Simulation summary

compound & symmetry & case & functional & result & expt. \\
\hline
BaMn$_3$O$_6$ & C2/m & - & r2SCAN & volume 11 Å³/atom & - \\
HfSnO$_4$ & P2/c & - & r2SCAN & electronic permittivity by r2SCAN 4.22 & - \\
NaMn$_3$S$_6$ & P-3m1 & - & r2SCAN & density 3.38 g/cm³; energy above competing phases 46 meV/atom; cohesive energy 3.73 eV/atom; states at Fermi level 0.31 per eV per atom & - \\
Rb$_2$Te$_3$ & Pnma & - & HSE06 & calculated least direct gap 1.50 eV; density 4.34 g/cm³; energy above competing phases -21 meV/atom & - \\
rock salt yttrium bismuthide & - & - & derived from Eliashberg theory (on r2SCAN's linear response, with PBEsol's spin-orbit correction) & thermodynamic critical field at 0 K 0 mT & - \\
Bi3B5O12 & Pnma & - & r2SCAN, averaged at 300 K, over all directions & mean hole mass 3.16 mₑ & - \\
Ta$_4$W$_3$Ru & Pmmm & (010) facet & r2SCAN & surface energy 3.1 J/m2 & - \\
W$_3$B$_2$ & Cmmm & (131) facet & r2SCAN & work function 4.4 eV & - \\
chalcopyrite cadmium silicon phosphide & - & - & HSE06 & calculated least direct gap 2.01 eV & smallest direct gap = 2.71 eV (chalcopyrite, 90 K, thermoreflectance) \\
cubic double perovskite SFMO & - & - & r2SCAN & volume 12 Å³/atom & Sr2FeMoO6 (I4/mmm): volume = 12.28 Å³/atom (diffraction) \\
W2N & P63/mmc & - & Boltzmann equation in r2SCAN+rVV10 & share of the lattice thermal conductivity that is tunnelling between modes at 300 K by the Boltzmann equation in r2SCAN 0.06 %; mean width of the phonons, as a share of their frequency, at 300 K by the Boltzmann equation in r2SCAN 0.13 % & - \\
BeCdSn2P4 & I-4 & - & QSGW & calculated band gap 1.8 eV & - \\
Sc$_5$AsSe$_4$ & Immm & - & r2SCAN & resistivity at 300 K of a square wire 8 nm wide in r2SCAN, with any correction for spin-orbit coupling 46.1 μΩ cm; Drude lifetime of the electrons at 300 K in r2SCAN, with any correction for spin-orbit coupling 4.8 fs; phonon-limited resistivity at 77 K by Ziman's formula in r2SCAN, with any correction for spin-orbit coupling 6.43 μΩ cm; plasma energy in r2SCAN, with any correction for spin-orbit coupling 5.21 eV; rise of the phonon-limited resistivity with temperature at 300 K 0.355 % per K; ratio of the highest to the lowest resistivity by direction in r2SCAN, with any correction for spin-orbit coupling 1.09 & - \\
rutile manganese(II) fluoride & P4$_2$/mnm & - & r2SCAN+U & largest atomic moment 4.26 μB; magnetisation 0.00 T; lead of parallel spins over the best other order -18 meV per magnetic atom & ordered moment = 5 μB (rutile, for Mn) \\
CsIn3Pb & Cmcm & - & r2SCAN+rVV10 & volume 33 Å³/atom & - \\
LiSc$_3$Ru$_2$ & P-3m1 & (0001) facet & r2SCAN & work function 2.9 eV & - \\
Ca$_4$Bi$_2$O$_9$ & P-3c1 & - & HSE06 & calculated band gap 3.3 eV & - \\
Ag$_2$Au$_3$Zn$_3$ & P4mm & - & PBEsol & volume 16 Å³/atom & - \\
FeIrO4 & P2/c & - & r2SCAN & formation energy -1.1 eV/atom & - \\
1T-titanium ditelluride & - & - & r2SCAN+rVV10 & bulk modulus 31 GPa & bulk modulus = 28.6 GPa (1T, CdI2-type trigonal, powder, high-pressure synchrotron XRD) \\
TiMoTc$_2$ & Fm-3m & - & G0W0@r2SCAN & lifetime of electrons at 2 eV by G0W0 13.2 fs; inelastic mean free path of electrons at 2 eV by G0W0 4.2 nm; inelastic mean free path of electrons at 5 eV by G0W0 1.4 nm; lifetime of holes at 2 eV by G0W0 14.2 fs; inelastic mean free path of holes at 2 eV by G0W0 5.8 nm & - \\
La4Ce7O20 & P-1 & - & r2SCAN & static dielectric constant 26 & - \\
YBiTe & P4/nmm & - & r2SCAN+rVV10 & bulk modulus 63 GPa & - \\
Co$_3$PtO$_6$ & P2/m & - & r2SCAN & volume 10 Å³/atom & - \\
orthorhombic YVO$_3$ & - & - & r2SCAN+U & lowest optical vibration at Γ 117 cm⁻¹ & - \\
BaAgGe & Imm2 & - & r2SCAN & formation energy -0.5 eV/atom & - \\
M-type lutetium tantalate & C2/c & - & DD-RSH-CAM with spin-orbit coupling & calculated band gap 6.9 eV & - \\
Ag$_2$GeS$_4$Zn & Pc & - & HSE06 & calculated band gap 2.3 eV & Ag2GeS4Zn (phase not stated): band gap = 2.5 eV (powder) \\
Ag$_3$O & P-31m & - & r2SCAN & plasma energy in r2SCAN 1.76 eV; resistivity at 300 K of a square wire 8 nm wide in r2SCAN 106.7 μΩ cm; phonon-limited resistivity at 77 K by Ziman's formula in r2SCAN 8.37 μΩ cm; Drude lifetime of the electrons at 300 K in r2SCAN 28.2 fs; rise of the phonon-limited resistivity with temperature at 300 K in r2SCAN 0.381 % per K; ratio of the highest to the lowest resistivity by direction in r2SCAN 1.58 & - \\
tin sesquiselenide & P-3m1 & - & anisotropic Eliashberg theory in r2SCAN & superconducting temperature by anisotropic Eliashberg theory in r2SCAN 3.0 K & - \\
Sr$_2$Hf$_7$O$_{16}$ & R-3 & - & r2SCAN, harmonic & top of the phonon spectrum by r2SCAN 789 cm⁻¹; lowest phonon among the waves that double the cell (negative if imaginary) by r2SCAN 55 cm⁻¹; ratio of the lowest phonon gap's upper edge to its lower (1 if there is no gap) by r2SCAN 1.05; harmonic heat capacity per volume at 298 K by r2SCAN 2.566 MJ/(m³·K) & - \\
BaFe(PO$_4$)F$_2$ & P2$_1$/c & - & r2SCAN+U & shear modulus 44 GPa; Young's modulus 113 GPa & - \\